Simulation summary

TaO (space group #221) / r²SCAN / density 13.16 g/cm³ / mean distance to the nearest neighbour 2.104 Å / lattice constant a 4.208 Å / mean distance from the Ta site to its 4 nearest neighbours 2.104 Å
GaPS₂Te₂ (space group #5) / PBE+D3(BJ) / volume 28.2 Å³ per atom
SrCaTiFeO₆ (space group #216) / PET-OMat-S (machine-learned potential) / lowest optical phonon at the zone centre (negative if imaginary) -149.8 cm⁻¹
InVTe₂Se₂ (space group #187) / GGA-PBE / net magnetic moment 0.20 μB per atom
Na3As-type Na₃Sb / GGA-PBE / volume 29.7 Å³ per atom [expt.: volume 29.48 Å³/atom (diffraction)]
BaPbZr₂O₆ (space group #25), under uniaxial strain of -1.5% in the [001] direction / HSE06@PBE / calculated band gap 4.89 eV
Co₃Sn₂ (space group #166) / GGA-PBEsol / formation energy -0.07 eV per atom [expt.: Co3Sn2 (NiAs type, P63/mmc): formation enthalpy -56.4 kJ/mol, or -0.117 eV/atom (298 K)]
CaMgGe (space group F-43m), -3% biaxial strain in the (111) plane, other dimensions held / GGA-PBEsol / lowest optical phonon at the zone centre (negative if imaginary) 217.1 cm⁻¹
Mn₆PAs₃ (space group #36) / GGA-PBE / volume 13.8 Å³ per atom
L21 YAu₂In / r²SCAN / volume 21.0 Å³ per atom [expt.: volume 20.58 Å³/atom (diffraction)]
Ga₅AsSb₄ (space group #44), under uniaxial strain of -1.5% in the [100] direction / GGA-PBE / energy relative to the unstrained cell 1.759 meV/atom / uniaxial stress, positive in tension -1.240 GPa
MnZn (space group Pm-3m) / LDA / density of states within about 0.2 eV of the Fermi level 0.606 states/eV per atom / mean Fermi velocity 2.780 10⁵ m/s / spin polarisation near the Fermi level -60.99 % / shear modulus (Hill average) 59.85 GPa / Young's modulus (Hill average) 160.4 GPa / elastic constant C11 184.6 GPa